InAlO3 (R3c) / MACE-MPA-0 (machine-learned potential) / polycrystalline shear modulus in the Voigt-Reuss-Hill approximation: 91.25 GPa / VRH-averaged elastic modulus E: 231.6 GPa / C11: 344.3 GPa / C12: 148.2 GPa / C13: 84.69 GPa / C33: 231.4 GPa
MnZnSb2O7 (C2), +1.6% uniaxial deformation along [010], cell otherwise fixed / DFT (PBE) / highest spin magnetic moment among all atomic sites: 4.422 μB / energy relative to the unstrained structure: 0.725 meV atom⁻¹ / uniaxial tensile stress (negative in compression): 1.172 GPa
NaYAsBr (R3m) / DFT-LDA / static εr: 14.3
ScInSi2O7 (C2), -1% (010) biaxial strain / SevenNet-l3i5 (machine-learned potential) / energy relative to the unstrained structure: 1.795 meV atom⁻¹ / average in-plane normal stress (+ tensile, − compressive): -2.383 GPa
Al2AsSb (P3m1) / revPBE (remark: without LO-TO splitting) / highest Γ-point phonon frequency: 340 cm⁻¹
Li2W2O7 (lithium ditungstate) (P-1), (001) in-plane biaxial strain of +2%, no out-of-plane cell relaxation / DFT (PBEsol) / energy relative to the unstrained structure: 3.587 meV atom⁻¹ / average in-plane normal stress (+ tensile, − compressive): 2.950 GPa
In4Ga2P3As3 (Cm) / AM05 (remark: doubtful: it includes the strain energy of another functional's geometry) / formation energy per atom: -0.25 eV/atom
Mn2HgS3 (Imm2), AFM, alternating (001) planes / DFT (PBE) / net magnetization: 0.00 Bohr magnetons per atom
In2GaAlN4 (P3m1), -0.5% (0001) biaxial strain / DFT-LDA / average electron effective mass: 0.10 mₑ
hexagonal close-packed zirconium, -1.5% (10-10) biaxial strain / EAM (force field) (remark: without LO-TO splitting) / highest Γ-point phonon frequency: 183 cm⁻¹
WSeTe, isolated sheet, uniaxial ΔL/L0 = -1% along the in-plane direction orthogonal to a shortest lattice vector / DFT (PBEsol) / ionisation energy: 4.85 eV
L10 NiFe / EAM (force field) / polycrystalline shear modulus in the Voigt-Reuss-Hill approximation: 52.87 GPa / VRH-averaged elastic modulus E: 140.7 GPa / C11: 258.3 GPa / C12: 34.23 GPa / C13: 123.0 GPa / C33: 171.3 GPa
NaCo5O3F5 (Cm) / DFT (PBE) (remark: not the ground state) / formation energy per atom: -1.30 eV/atom
Sn4SiGe3 (P3m1), +3% (0001) biaxial strain / PBE+rVV10L / N(E) within ~0.2 eV of EF: 0.104 states/eV per atom
ScInN2 (R-3m), -2.4% biaxial strain in the (0001) plane, other dimensions held / DFT (PBE) / energy relative to the unstrained structure: 21.30 meV atom⁻¹ / average in-plane normal stress (+ tensile, − compressive): -12.19 GPa
SrScGa8 (C2/m) / DFT (PBEsol) / ρ: 5.863 g/cm^3 / ⟨dNN⟩: 2.631 Å / lattice parameter a: 11.36 Å / b: 4.556 Å / c-axis length: 8.069 Å / angle between the a and c axes of the conventional cell: 110.6 deg
cubic barium ruthenate, same cell size and shape as BaFeO3 / DFT (PBEsol) (remark: doubtful) / net magnetization: 0.24 Bohr magnetons per atom [experiment: unstrained BaRuO3 (3C cubic perovskite, Pm-3m): saturation moment per atom 0.16 μB]
InGaP2 (Pmn21) / DFT (PBEsol) / volume: 22.6 Å³ per atom
Li2TaNbO6 (R3), +0.75% (0001) biaxial strain / DFT (PBE) / out-of-plane strain ε⊥ for the (0001) orientation: -0.416 %
NiAs-type chromium monotelluride, -1% (0001) biaxial strain / DFT (PBEsol) / lattice parameter a: 3.989 Å / c-axis length: 5.965 Å / ρ: 7.258 g/cm^3 / ⟨dNN⟩: 2.743 Å / minimum distance from Cr to its nearest neighbors: 2.743 Å / longest center-to-vertex distance in the Cr coordination polyhedron: 2.982 Å [experiment: unstrained CrTe (NiAs type, P63/mmc): a = 3.99, c = 6.22 Å]
Cd6S2SeTe3 (Cm) / TASK / calculated minimum direct energy gap: 1.934 eV
Ti3Mo3Co7 (R3m), -1.5% (11-20) biaxial strain / r2SCAN+rVV10 / N(E) within ~0.4 eV of EF: 1.235 states/eV per atom / energy relative to the unstrained structure: 8.268 meV atom⁻¹ / average in-plane normal stress (+ tensile, − compressive): -7.368 GPa
PdPtNi2 (P2/m) / EAM (force field) (remark: without LO-TO splitting) / highest Γ-point phonon frequency: 272 cm⁻¹
PtNi2IrGe2Si2 (Pm) / rSCAN / volume: 14.0 Å³ per atom